compound & symmetry & case & functional & mean atomic volume [A^3/atom] & lab value \\
\hline
ZrSc & Pmma & 3 + 3 superlattice & r2SCAN & 24.1 & - \\
Cd5Se3Te2 & Imm2 & -1.6% biaxial strain in the (010) plane & r2SCAN & 30.8 & - \\
Ta$_3$In & P4/mmm, No. 123 & - & PET-MAD-S 1.6 (machine-learned potential) & 18.7 & - \\
MoVB$_4$ & P6/mmm, No. 191 & - & OFR2 & 8.2 & - \\
Zr$_2$Co & I4/mcm, No. 140 & - & MS-B86bl & 18.3 & volume = 18.62 Å³/atom (diffraction) \\
antiperovskite Sr$_3$NSb & - & (001) plane strained biaxially by -3% & PBEsol & 25.7 & - \\
LaNiSi2 & R3m & - & PBEsol & 18.3 & - \\
scheelite-type BaWO$_4$ & - & external pressure of 3 GPa & PET-OMat-S (machine-learned potential) & 16.8 & - \\
CdHg5S2Se4 & P1 & - & HISS+SOC & 27.3 & - \\
KAgC$_2$ & P4/mmm, No. 123 & - & PET-OMat-S (machine-learned potential) & 25.2 & - \\
Pt$_3$TeS$_5$ & Cm, No. 8 & -3% [010] uniaxial strain & rVV10 & 20.7 & - \\
Hf$_3$Te$_5$Se & R3, No. 146 & - & r2SCAN+rVV10 & 30.1 & - \\